Calculated properties

We ran r2SCAN+U+rVV10 on Co3O4 (space group Cmmm) and found that its formation energy is -1.12 eV/atom. Experimentally, Co3O4 (Fd-3m) has a formation enthalpy of -891 kJ/mol.
We ran r2SCAN+U on KMn3O4 (space group I-4) and found that its lead of parallel spins with both orders on one structure is -77.3 meV per magnetic atom, its change of the lead of parallel spins for each 1% more volume is 1.49 meV per magnetic atom, its excess volume of parallel spins over the opposed order is 0.95 % and its size of the moments with parallel spins over that in the opposed order is 1.02.
When BaMg2 (space group No. 227) is calculated with DFT (r2SCAN), the volume is 34.3 Å³/atom. Experimentally, BaMg2 (P63/mmc) has a volume of 34.16 Å³/atom (diffraction).
We ran r2SCAN+rVV10 on BeSnF4 (space group P4/n) and found that its exfoliation energy is 26.0 meV/Å².
We ran r2SCAN+rVV10 on Dy3HgC (space group No. 221) (remark: 4f moments left out) and found that its net magnetic moment is 0.18 μB/atom.
When Sc3Ni4Si4 (space group No. 71) is calculated with DFT (r2SCAN), the net magnetic moment is 0.00 μB/atom.
We ran DFT (r2SCAN) on Ba3MoO6 (space group No. 148) and found that its net magnetic moment is 0.00 μB/atom.
We ran DFT (r2SCAN) on Li4CrN3 (space group No. 12) and found that its Debye mean of the sound speeds is 4.60 km/s, its highest sound speed in any direction is 8.28 km/s, its lowest sound speed in any direction is 3.32 km/s, its acoustic impedance of a polycrystal is 19.1 MRayl and its least lattice thermal conductivity at 300 K by Cahill's model is 1.46 W/(m K).
We ran DFT (PBE) on half-Heusler MgCuSb and found that its net magnetic moment is 0.00 μB/atom.
When half-Heusler TiPtSn (space group F-43m) is calculated with hybrid DFT (HSE06), the theoretical band gap is 1.33 eV.
We ran DFT (r2SCAN) on Eu(SCN)2 (europium(II) thiocyanate) (space group No. 15) and found that its net magnetic moment is 1.00 μB/atom.
When CaNp2B6 (space group No. 191) is calculated with DFT (r2SCAN), the largest atomic moment is 3.07 μB, the magnetisation is 0.77 T, the size of the spin polarisation at Fermi level is 16 % and the lead of parallel spins over the best other order is 38 meV per magnetic atom.
We ran r2SCAN+rVV10 on Rb2BaPb (space group No. 225) and found that its density is 4.94 g/cm³, its energy above competing phases is 283 meV/atom, its cohesive energy is 1.86 eV/atom and its states at Fermi level is 0.00 per eV per atom.
We ran DFT (r2SCAN) on LiB (space group P63/mmc) and found that its formation energy is -0.21 eV/atom.
We ran hybrid DFT (HSE06) on fluorite-type stannic oxide and found that its formation energy is -1.38 eV/atom. When SnO2 (tetragonal, P42/mnm) is measured, the formation enthalpy is -577.63 kJ/mol (298 K).
When TaPt2Zn (space group No. 123) is calculated with DFT (r2SCAN), the volume is 15.2 Å³/atom.
When MnPt(CN)3 (space group No. 2) (pair: C N) is calculated with a learned potential, the cost of the cheapest exchange of two atoms by a learned potential is 0.74 eV and the height of the lowest other order in a small cell by a learned potential is 46 meV per atom.
We ran r2SCAN+rVV10 on K4CdP2 (space group No. 166) and found that its density is 2.22 g/cm³, its energy above competing phases is -46 meV/atom and its cohesive energy is 2.19 eV/atom.
We ran DFT (r2SCAN) on Ni12Al (space group No. 148) and found that its largest atomic moment is 0.69 μB, its magnetisation is 0.61 T, its size of the spin polarisation at Fermi level is 64 % and its lead of parallel spins over the best other order is 57 meV per magnetic atom.
When Ca4Fe3TaO12 (space group No. 2) (double counting: following, kelvin: 600) is calculated with PBEsol+DMFT at 600 K, paramagnetic, the gap of the paramagnet by DMFT is 0.9 eV, the paramagnet's largest lasting local moment along one axis by DMFT is 4.6 μB and the largest instantaneous local moment along one axis by DMFT is 4.63 μB.
We ran r2SCAN+rVV10 on CaAlGeH (space group No. 156) and found that its net magnetic moment is 0.00 μB/atom.
We ran DFT (r2SCAN) on LuNiAl (space group No. 62) and found that its formation energy is -0.64 eV/atom.
When Hg3Ga4Se9 (space group No. 1) is calculated with r2SCAN+rVV10, the volume is 25.9 Å³/atom.
We ran DFT (r2SCAN) on Ba2Mn2Sn3Sb2 (space group No. 99) and found that its largest atomic moment is 4.20 μB, its magnetisation is 0.00 T, its size of the spin polarisation at Fermi level is 0.0 % and its lead of parallel spins over the best other order is -259.1 meV per magnetic atom.